Compound  Space group  Case  measured  Functional  Result
diindium tritelluride  R-3m, No. 166  -  a = 4.27, c = 29.65 Å (tetradymite type, high-pressure phase); In2Te3 (F-43m): density = 5.8 g/cm³  PBE+D3(BJ)  lattice parameter a 4.283 Å; c 28.16 Å; density ρ 6.821 g/cm³; mean distance to the closest neighbouring atom 2.950 Å; average layer-to-layer distance 9.385 Å
ordered Mg₀.₈Zn₀.₂O  R-3m, No. 166  F-on-O substitution (F_O) (site 3 of 3), 1/20 substitution  -  DFT-PBE  lattice parameter a 3.034 Å; c 37.39 Å; average bond length at the dopant site (6 nearest neighbors) 2.270 Å; relative change in mean atomic volume 2.118 %
ordered Ge₀.₂₅Sn₀.₇₅  R3m, No. 160  -  -  DFT-PBEsol  lattice parameter a 4.480 Å; c 21.95 Å; density ρ 5.599 g/cm³; mean distance to the closest neighbouring atom 2.698 Å; mean Sn–neighbor distance (4 nearest neighbors) 2.763 Å
YAuZn₄  P6/mmm, No. 191  Ag-on-Au substitution (Ag_Au), 16.7% Ag substitution  -  DFT-PBE  lattice parameter a 4.411 Å; c 6.357 Å; average bond length at the dopant site (14 nearest neighbors) 2.958 Å; relative change in mean atomic volume 0.278 %
ordered Sn₀.₅Si₂.₅N₄  Pm, No. 6  O-on-N substitution (O_N) (site 6 of 8), 1/16 substitution  -  DFT (r2SCAN)  lattice parameter a 7.725 Å; b lattice parameter 2.954 Å; c 7.772 Å; mean dopant–nearest-neighbour distance 1.651 Å; relative change in mean atomic volume -0.841 %
BiSbTe3  -  Sn substituting for Bi in a sheet, 1 in 4  -  DFT-PBE  lattice parameter a 4.358 Å; b lattice parameter 7.538 Å; thickness between the outermost atoms 7.524 Å; average bond length at the dopant site (6 nearest neighbors) 3.123 Å; relative change in area per atom -0.675 %
BaMn₂P₂  -  slab cut parallel to the (101) plane, ≈11-Å-thick layer  -  DFT-PBEsol  lattice parameter a 3.751 Å; b lattice parameter 13.15 Å; mean distance to the closest neighbouring atom 2.421 Å; thickness between the outermost atoms 9.638 Å
Y₃TlP₄  Pm-3m, No. 221  -  -  DFT-PBEsol  lattice parameter a 5.631 Å
Sr₃VMnO₈  R3m, No. 160  -  -  DFT-PBEsol  lattice parameter a 5.535 Å; c 20.11 Å
Fe₂CoMn₂  I4mm, No. 107  -  -  DFT-PBEsol  lattice parameter a 2.773 Å; c 14.18 Å
germanium(IV) nitride  I-43d, No. 220  -  -  DFT-PBEsol  lattice parameter a 6.812 Å
KLaTi₂O₆  Amm2, No. 38  -  -  DFT-PBE  lattice parameter a 7.860 Å; b lattice parameter 5.586 Å; c 5.606 Å
Ti2SiGe  Pmmm  Al substituting for Si, 25% Al  -  DFT-PBE  lattice parameter a 3.749 Å; b lattice parameter 3.818 Å; c 4.344 Å; average bond length at the dopant site (12 nearest neighbors) 2.810 Å; relative change in mean atomic volume 0.601 %
ordered Sn₀.₅Si₁.₅Ge₃Pb  P31m, No. 157  Ga-on-Pb substitution (Ga_Pb), 1/6 substitution  -  DFT (r2SCAN)  lattice parameter a 7.109 Å; c 6.885 Å; average bond length at the dopant site (4 nearest neighbors) 2.429 Å; relative change in mean atomic volume -2.539 %
2H-molybdenum(IV) sulfide  -  Br-on-S substitution (Br_S), +0.75% biaxial strain in the (0001) plane, 1/16 doping  -  PBE+D3(BJ)  lattice parameter a 3.173 Å; c 12.16 Å; average bond length at the dopant site (3 nearest neighbors) 2.628 Å; relative change in mean atomic volume 0.807 %
ordered CsNaTe₀.₅S₀.₅  P4mm, No. 99  Sb-on-S substitution (Sb_S), 1/4 substitution  -  DFT-PBE  lattice parameter a 5.205 Å; c 8.381 Å; average bond length at the dopant site (4 nearest neighbors) 3.229 Å; relative change in mean atomic volume 4.627 %
GeSi4C4Sn  Cm  -  -  DFT (r2SCAN)  lattice parameter a 11.19 Å; b lattice parameter 3.266 Å; c 8.274 Å
ReAg₂Cl₆  R-3, No. 148  -  a = 6.573, c = 16.731 Å (293 K, diffraction)  rev-vdW-DF2  lattice parameter a 6.509 Å; c 16.75 Å; density ρ 4.983 g/cm³; mean distance to the closest neighbouring atom 2.409 Å; average layer-to-layer distance 5.582 Å
ordered Sn₀.₅Ge₀.₅  R-3m, No. 166  Mn-on-Sn substitution (Mn_Sn), 1/14 substitution  -  DFT-PBEsol  lattice parameter a 4.195 Å; c 21.78 Å; average bond length at the dopant site (4 nearest neighbors) 2.522 Å; relative change in mean atomic volume -3.877 %
ordered TiNCl₀.₅Br₀.₅  R3m, No. 160  -  -  PBE+D3(BJ)  lattice parameter a 3.397 Å; c 27.56 Å
AuCrS₂  R-3m, No. 166  -  a = 3.502, c = 21.531 Å (powder X-ray diffraction)  DFT-PBEsol  lattice parameter a 3.451 Å; c 21.25 Å
MnSe  R-3m  -  -  DFT-PBE  lattice parameter a 3.823 Å; c 9.314 Å
Ga2AlAs3  P1  Sn substituting for Ga (site 4 of 4), 1 in 8  -  DFT-PBE  lattice parameter a 4.128 Å; b lattice parameter 7.124 Å; c 10.85 Å; average bond length at the dopant site (4 nearest neighbors) 2.662 Å; relative change in mean atomic volume 3.229 %
Ta₂NbCN₂  Amm2, No. 38  -  -  DFT-PBE  lattice parameter a 2.929 Å; b lattice parameter 9.227 Å; c 5.225 Å; density ρ 11.63 g/cm³; mean distance to the closest neighbouring atom 2.106 Å; minimum distance between any two atoms 2.058 Å